Computed values

Within r²SCAN+rVV10, InAsTe3 [R3m] is found to have a density of 5.84 g/cm³, an energy above competing phases of 62 meV/atom and a cohesive energy of 2.80 eV/atom.
Within r²SCAN+rVV10, AcHgTl [P6_3/mmc, #194] is found to have a shear modulus of 11 GPa and a Young's modulus of 32 GPa.
Within DFT-HSE06, Y4O4S3 [Cm, #8] is found to have an electronic permittivity of 5.28, a lowest optical vibration at Γ of 67 cm⁻¹ and a highest vibration at Γ, with the longitudinal shift of 606 cm⁻¹.
Within DFT-HSE06, LiCu2SbS4 [I-42m, #121] is found to have a volume of 20.4 Å³ per atom.
Within DFT-r2SCAN, TbB2C2 [P4/mbm] is found to have a volume of 10.3 Å³ per atom. Measurements on it find a volume of 10.29 Å³/atom (diffraction).
Within full matrix elements in PBEsol, on HSE06's bands, InSiO3 [P-31m, #162] is found to have an electron mobility from full matrix elements of 170 cm²/(V s).
Sn5Se7 [P2_1/m, #11] was studied in DFT-r2SCAN, where its volume equals 32.9 Å³ per atom.
L10 NiPt [P4/mmm] was studied in r²SCAN+rVV10, where its largest atomic moment equals 0.95 μB, its magnetisation equals 0.57 T, its size of the spin polarisation at Fermi level equals 61 % and its lead of parallel spins over the best other order equals 38 meV per magnetic atom. When Ni0.5Pt0.5 (alloy, Fm-3m) is measured, the ordered moment is 0.28 μB (for Ni, magnetic diffuse neutron scattering). When NiPt (disordered, Fm-3m) is measured, the saturation moment per atom is 0.25 μB (disordered, vibrating sample magnetometer).
Cs3Mo2Br9 [P63/mmc] was studied in r²SCAN+U+rVV10, where its bulk modulus equals 15 GPa.
Within HSEsol, chalcopyrite CuAlTe2 is found to have a theoretical band gap of 2.24 eV. In the lab, CuAlTe2 (I-42d) shows a band gap of 2.06 eV (chalcopyrite, 300 K).
BiScS3 [P2_1/m, #11] was studied in r²SCAN+D4, where its volume equals 24.1 Å³ per atom.
Within DFT-r2SCAN, tetragonal Mn2Sb [P4/nmm, #129] is found to have a density of 6.80 g/cm³, an energy above competing phases of -2 meV/atom, a cohesive energy of 3.17 eV/atom and a states at Fermi level of 0.53 per eV per atom. Measurements on it find a density of 7 g/cm³ (tetragonal, 298 K).